DFT results

Compound; Space group; System; experiment; Theory; Remark; Result
TaNbN; P31m; -; -; MACE-MPA-0 (machine-learned potential); -; compression modulus 279 GPa
MgCa2F6; P-31m, no. 162; uniaxial [0001] strain of +3%; -; r2SCAN; without LO-TO splitting; highest-frequency Γ mode without LO–TO splitting 434 cm^-1
CuAgIn2Se2Te2; P1, no. 1; +0.75% shear, axes [010] and [100]; -; PBEsol; without LO-TO splitting; highest-frequency Γ mode without LO–TO splitting 201 cm^-1
BS; P-3m1, no. 164; at the lattice parameters of BSe; unstrained BS (rhombohedral, gamma-GaS type, R-3m): highest zone-centre phonon = 1047 cm⁻¹ (powder, 300 K, Raman spectroscopy); r2SCAN+D3(BJ); without LO-TO splitting; highest-frequency Γ mode without LO–TO splitting 1030 cm^-1
ZnAlNO; Pca21, no. 29; -; -; HSE06; -; calculated bandgap energy 3.7 eV
BaFCl; P4/nmm; on the lattice of EuFCl; -; HSE06; -; lowest optical phonon frequency at Γ (imaginary shown as negative) 86.65 cm^-1
Sn2CSi; C2, no. 5; -; -; PET-MAD-S 1.6 (machine-learned potential); -; E_form 0.5 eV/atom
Al3CoNi2; P4/mmm; -; -; PBEsol; -; E_form -0.6 eV/atom